Simulation summary

LaAgOSe (space group P4/nmm), uniaxially strained by +2% along [001] by PBEsol+D3 => average volume per atom 19.1 Å³/atom
K$_2$Li$_2$SnTe$_4$ (space group C222) by r2SCAN+D3(BJ)-ATM (remark: doubtful) => static dielectric constant κ 10.5
In$_4$AsBi$_3$ (space group R3m) by PBEsol => average volume per atom 35.4 Å³/atom
alpha-AgGaO2 (space group R-3m), +3% shear strain between [11-20] and [0001] by PBEsol => lowest optical-branch frequency at the BZ center (negative for an imaginary mode) 83.06 cm-1
In2TaAsO8 (space group Cmmm), on the lattice of Ga2TaAsO8 by HSE06 => calculated band gap E$_g$ 3.56 eV
ordered Mg$_{0.4}$Zn$_{0.6}$Te (space group I4/mmm) by MACE-MPA-0 (machine-learned potential) => average volume per atom 25.2 Å³/atom
CaPd$_2$GeAs (space group Fmm2) by r2SCAN => average volume per atom 18.8 Å³/atom
Ta$_2$O$_5$ (space group Cmmm), sheared by +1.5% between the [001] and [100] axes by PBEsol+D3(BJ)-ATM => mean clamped-ion dielectric constant 5.400, long-wavelength index of refraction (isotropic average) 2.324; vs lab value: unstrained Ta2O5 (phase not stated): electronic permittivity = 4.84 (from refractive index squared), refractive index = 2.24 (single crystal, at 514.5 nm)
Na$_2$InPb (space group F$\bar{4}$3m), at the lattice parameters of Na$_2$CdPb by r2SCAN+rVV10 => average DOS within approximately ±0.2 eV of the Fermi level 0.558 states/eV per atom, avg. Fermi velocity v$_F$ 6.802 10⁵ m/s
BaAuIn3 (space group I4mm) by PBEsol => elastic stiffness coefficient c$_{33}$ 78.83 GPa, elastic stiffness coefficient c$_{44}$ 27.61 GPa, isotropic Poisson ratio (VRH) 0.317, speed of sound (longitudinal, polycrystalline) 3.150 km/s, polycrystalline transverse sound velocity 1.629 km/s, Θ$_D$ (elastic) 180.9 K
CsKNa$_2$Te$_2$ (space group P4mm), (110) biaxial strain, ε = +2.4% by PBEsol => average volume per atom 38.1 Å³/atom
ordered GaP$_{0.8}$Sb$_{0.2}$ (space group R3m), pressurized to 3 GPa by HISS+SOC => average volume per atom 20.8 Å³/atom
RbAg5 (space group P6/mmm) by r2SCAN+SOC => average volume per atom 22.5 Å³/atom
Cd$_2$OTe (space group I$\bar{4}$2d) by PET-OMat-S (machine-learned potential) (remark: without LO-TO splitting) => ω$_{max}$(Γ) 376 cm-1
Na$_2$InGaTe$_4$ (space group I$\bar{4}$), pressurized to 8 GPa by PBEsol (remark: without LO-TO splitting) => ω$_{max}$(Γ) 253 cm-1
Si5CGe4 (space group I-4m2) by GFN1-xTB (tight binding) (remark: without LO-TO splitting) => ω$_{max}$(Γ) 428 cm-1
Al$_2$O$_3$ (space group R$\bar{3}$) by SCAN+rVV10 => average volume per atom 8.8 Å³/atom; vs lab value: Al2O3 (R-3c): volume = 8.47 Å³/atom (300 K, diffraction)
baddeleyite-type TiO$_2$ by HSE06 => calculated band gap E$_g$ 3.93 eV; vs lab value: TiO2 (phase not stated): band gap = 3.0 eV (298 K)
BaMg2Ge2 (space group I4/mmm), on the lattice of BaMg2Au2 by rev-vdW-DF2 => calculated band gap E$_g$ 0.00 eV
Ni$_3$InSn$_2$ (space group P6/mmm), (0001) biaxial strain, ε = +1.5% by SG4 => average DOS within approximately ±0.2 eV of the Fermi level 0.367 states/eV per atom, energy difference ΔE with respect to the unstrained lattice 5.828 meV/atom, average in-plane stress (tensile positive) 3.630 GPa
Ca2SnO4 (space group Pbam), at 3 GPa by r2SCAN => static dielectric constant κ 11.1
Ga3P2As (space group P3m1), +3% biaxial strain in the (0001) plane by HSE06 => calculated minimum direct energy gap 1.636 eV
SrRuRhSi$_2$ (space group I$\bar{4}$m2) by PET-OMat-S (machine-learned potential) => formation energy from the elements -0.80 eV per atom
Sr4Ti3O10 (space group I4/mmm), +1% biaxial strain in the (001) plane by r2SCAN+D3(BJ) => calculated band gap E$_g$ 2.24 eV; vs lab value: Sr4Ti3O10 (I4/mmm): band gap = 3.39 eV (film, 49.3 nm, in the basal plane, ellipsometry and reflectivity)